Calculated properties

| compound | symmetry | system | experimental value | theory | remark | result |
|---|---|---|---|---|---|---|
| SrRh4P3 | P4/mmm, no. 123 | sheared by +3.6% between the [110] and [001] axes | - | MS1 | - | density of states within about 0.2 eV of the Fermi level 0.319 states/eV per atom |
| InGa4N2As3 | R3m, no. 160 | uniaxial [11-20] strain of +2.4% | - | PET-MAD-S 1.6 (machine-learned potential) | - | energy relative to the unstrained cell 2.548 meV/atom; uniaxial stress, positive in tension 1.872 GPa |
| CrS | P63/mmc | +2.4% biaxial strain in the (0001) plane, other dimensions held | - | WC | - | magnetic moment 0.0 μB/atom |
| Hf4SnC3 | P63/mmc | - | - | TASK | - | reflectance at 589 nm 50.97 %; refractive index at 589 nm 3.041; extinction coefficient at 589 nm 2.912; refractive index at 193 nm 1.865; extinction coefficient at 193 nm 1.953 |
| K2SeF2Cl4 | I4/mmm, no. 139 | - | - | hybrid DFT (HSE06) | - | electron effective mass 0.80 m_e |
| TiFe3In2 | P4/mmm, no. 123 | - | - | r2SCAN-L | doubtful | density of states within about 0.2 eV of the Fermi level 0.963 states/eV per atom; spin polarisation near the Fermi level -53.71 %; largest spin moment on one atom 2.497 μB |
| SnMo2S8 | P-3m1 | - | - | PBEsol+DMFT | - | calculated band gap 0.0 eV |
| VGe2 | P6_222, no. 180 | - | - | DFT (PBEsol) | - | volume 14 Å³/atom |
| KCaSbBr2Cl4 | C2, no. 5 | - | - | DFT (PBEsol) | - | shear modulus (Hill average) 4.90 GPa; Young's modulus (Hill average) 13.06 GPa; Poisson's ratio (Hill average) 0.334; longitudinal speed of sound in a polycrystal 2.638 km/s; transverse speed of sound in a polycrystal 1.318 km/s |
| Rb4CdZnSn2 | C2/m, no. 12 | - | - | SG4 | - | bulk modulus 13 GPa |
| ZnAl4As4S | R3m, no. 160 | - | - | DFT (PBEsol) | - | calculated band gap 1.3 eV |
| Ag4Pt3 | Imm2, no. 44 | - | - | DFT (PBEsol) | - | density of states within about 0.2 eV of the Fermi level 0.602 states/eV per atom |
| C16H12N8O2 | P-1 | - | - | r2SCAN+D3(BJ) | - | hole mass (harmonic mean over directions) 2.992 m_e |
| C6HBr2N3O6 | C2 | at 3 GPa | - | r2SCAN+D3(BJ) | - | longest distance from C to its first shell of neighbours 1.469 Å; change in volume -12.85 % |
| MgMnRh2 | Fm-3m, no. 225 | at the lattice parameters of MgTaRh2 | - | DFT (r2SCAN) | - | mean distance to the nearest neighbour 2.707 Å; mean distance from the Mn site to its 8 nearest neighbours 2.707 Å |
| Ga4Al3NP6 | R3m, no. 160 | - | - | EV93 | - | calculated band gap 0.8 eV |
| YScSe | P4/nmm, no. 129 | at the lattice parameters of YScTe | - | PET-MAD-S 1.6 (machine-learned potential) | - | bulk modulus 46 GPa |
| Ti5Co2 | C2/c | - | - | PET-OMat-S (machine-learned potential) | - | formation energy -0.2 eV/atom |
| CoNi5 | P-62m, no. 189 | - | - | MS-B86bl | - | magnetic moment 0.9 μB/atom |
| KRb5Au2Br4 | C2/m, no. 12 | - | - | DFT-LDA | doubtful | hole mass (harmonic mean over directions) 2.134 m_e |
| Ga4TeSe3 | Cm, no. 8 | uniaxial [010] strain of +2.4% | - | vdW-DF-C09 | - | calculated band gap 0.6 eV |
| TaSn4S8Se2 | P3m1, no. 156 | - | - | DFT-LDA | - | density of states within about 0.4 eV of the Fermi level 0.179 states/eV per atom |
| Hf2Ir2Co2InPb | P-4m2 | - | - | DFT (PBEsol) | - | volume 16 Å³/atom |
| C5FeO5 | C2/c, no. 15 | - | volume 16.01 Å³/atom (diffraction) | HSE06+D3 | - | volume 16 Å³/atom |